[r2SCAN] lithium titanium fluoride LiTiF3 in Pm-3m, cubic: site magnetic moment (max.) = 1.66 μ_B, magnetic polarization J = 0.00 T, E(lowest non-FM order) − E(FM) = -47.2 meV per magnetic atom
[r²SCAN+rVV10] rubidium manganese beryllium phosphide RbMn2Be2P3 in P4mm, tetragonal: crystallographic density Dx = 3.52 g cm⁻³, energy relative to competing phases = 43 meV/atom, cohesive energy of the solid = 3.78 eV atom⁻¹
[r²SCAN+rVV10] cesium copper mercury oxide Cs2CuHg2O4 in C2/c, monoclinic: cell volume per atom = 21 Å³/atom
[r²SCAN fit to orders] Ag2Fe2SeS3 in P2_1, monoclinic, transition: Néel: Curie-Weiss temperature from energy mapping = -2285 K, spin-wave bandwidth from exchange constants fitted to magnetic orderings = 192 meV, magnon speed from a fit to the energies of magnetic configurations = 63.3 km s⁻¹
[r2SCAN] titanium vanadium arsenide Ti2VAs2 in I4/mmm, tetragonal: crystallographic density Dx = 6.24 g cm⁻³, energy relative to competing phases = 52 meV/atom, cohesive energy of the solid = 4.85 eV atom⁻¹, density of states at the Fermi level = 0.58 per eV per atom
[PBE] Cs-Sr-Au-Bi compound Cs2SrAuBi in P4/nmm, tetragonal: theoretical bandgap energy = 0.6 eV
[PBE] CsMnCl3 (caesium manganese chloride) in Pm-3m, cubic: site magnetic moment (max.) = 4.32 μ_B, magnetic polarization J = 0.00 T, E(lowest non-FM order) − E(FM) = -86 meV per magnetic atom
[r²SCAN+rVV10] K2AsH in Cmcm: crystallographic density Dx = 2.08 g cm⁻³, energy relative to competing phases = -31 meV/atom, cohesive energy of the solid = 2.29 eV atom⁻¹
[Slack's formula on r²SCAN+rVV10's elastic constants] SrP2O4F4 in C2/c, monoclinic: lattice thermal conductivity at room temperature from the Slack model = 2.5 W/mK
[r2SCAN] Y-Ni-Al compound Y12Ni5Al2 in Imm2, orthorhombic: cell volume per atom = 25 Å³/atom
[r2SCAN] Ca-Ga-Al compound Ca2Ga3Al in P3m1, trigonal: crystallographic density Dx = 4.10 g cm⁻³, cohesive energy of the solid = 3.25 eV atom⁻¹, density of states at the Fermi level = 0.11 per eV per atom
[r2SCAN] Hf-Co-Sn compound HfCoSn in F-43m, cubic: bulk elastic modulus = 129 GPa
[r2SCAN] scandium rhenium boride ScRe3B4 in P6_3/m, hexagonal, spin-unpolarized: enthalpy of formation = -0.5 eV atom⁻¹
[PBE] Dy-Mg compound DyMg3 in Fm-3m, cubic: enthalpy of formation = -0.1 eV atom⁻¹
[r²SCAN+rVV10] titanium tin sulfide TiSnS3 in P2_1/m, monoclinic: enthalpy of formation = -1.1 eV atom⁻¹
[PBE] cesium copper bromide CsCu2Br3 in Cmcm, orthorhombic: crystallographic density Dx = 4.42 g cm⁻³, energy relative to competing phases = 5 meV/atom, cohesive energy of the solid = 2.78 eV atom⁻¹
[r2SCAN] Mg-Rh compound Mg3Rh in C2/m, monoclinic: cell volume per atom = 18 Å³/atom; vs observed: Mg3Rh (P63cm): volume 18.62 Å³/atom (diffraction)
[HSE06] strontium calcium sulfide SrCaS2 in P6_3mc, hexagonal: theoretical minimum vertical gap between the valence and conduction bands = 4.06 eV
[r2SCAN] Zr5Ti in P-62m: cell volume per atom = 22 Å³/atom
[HSE06] manganese thorium telluride MnThTe3 in Cmcm, orthorhombic: theoretical bandgap energy = 0.7 eV
[r²SCAN+rVV10] magnesium gold bromide MgAuBr in P-3m1, trigonal: enthalpy of formation = -0.9 eV atom⁻¹
[r2SCAN] CuZnF4 in P21/c: cell volume per atom = 11 Å³/atom
[PBE] Eu-Lu-Zn-Al compound EuLu2ZnAl2 in I4/mmm, tetragonal: site magnetic moment (max.) = 6.79 μ_B, magnetic polarization J = 0.00 T, Fermi-level spin polarization magnitude = 0.0 %, E(lowest non-FM order) − E(FM) = -11 meV per magnetic atom
[r²SCAN+rVV10] Zn(OH)2 (zinc dihydroxide) in Cmc2_1, orthorhombic: crystallographic density Dx = 4.08 g cm⁻³, energy relative to competing phases = 29 meV/atom, cohesive energy of the solid = 3.69 eV atom⁻¹; vs observed: Zn(OH)2 (ε, P212121): density 3.053 g/cm³
[r2SCAN] CaSe in P63/mmc: enthalpy of formation = -2.2 eV atom⁻¹; vs observed: CaSe (Fm-3m): formation enthalpy -368.2 kJ/mol, or -1.908 eV/atom (single crystal, 298 K)
[r²SCAN+U] Co(BF4)F in C2/c, monoclinic: cell volume per atom = 13 Å³/atom
[PBE] Ti-Rh compound Ti7Rh9 in Pm-3m, cubic: net magnetization = 0.0 Bohr magnetons per atom
[PBE] sodium cobalt chromium fluoride NaCoCrF6 in Pc, monoclinic: crystallographic density Dx = 3.56 g cm⁻³, cohesive energy of the solid = 4.28 eV atom⁻¹
[r²SCAN+rVV10] sulvanite copper niobium selenide: energy liberated on incorporation of O2 = 5.41 eV per molecule, first-step gravimetric O2 capacity = 6.7 %
[r2SCAN] Cr2GeS4 in Ima2: crystallographic density Dx = 3.86 g cm⁻³, energy relative to competing phases = 74 meV/atom, cohesive energy of the solid = 4.00 eV atom⁻¹
[r2SCAN] uranium cobalt boride UCoB4 in Pbam, orthorhombic, spin-unpolarized: cell volume per atom = 9 Å³/atom
[r2SCAN] KPbF3 in P213: cell volume per atom = 21 Å³/atom